How well do first-principles methods describe C4H3N5 (P21/c)?

Volume
- calculated, r2SCAN+rVV10: 9.96 Å³/atom
- expt.: 10.75 Å³/atom (295 K, diffraction)